First-principles data

NaCd4As3 in R-3m by hybrid DFT (HSE06) => mean atomic volume 25 Å3/atom [measured: volume = 24.12 Å³/atom (200 K, diffraction)]
NbB4N4 in P3m1, No. 156 by DFT (PBE) => mean atomic volume 7 Å3/atom
VCuNaS3 in Pnma, No. 62 by DFT (r2SCAN) => mean atomic volume 19 Å3/atom
ZrInF7 in P21, No. 4 by DFT (PBE) => mean atomic volume 14 Å3/atom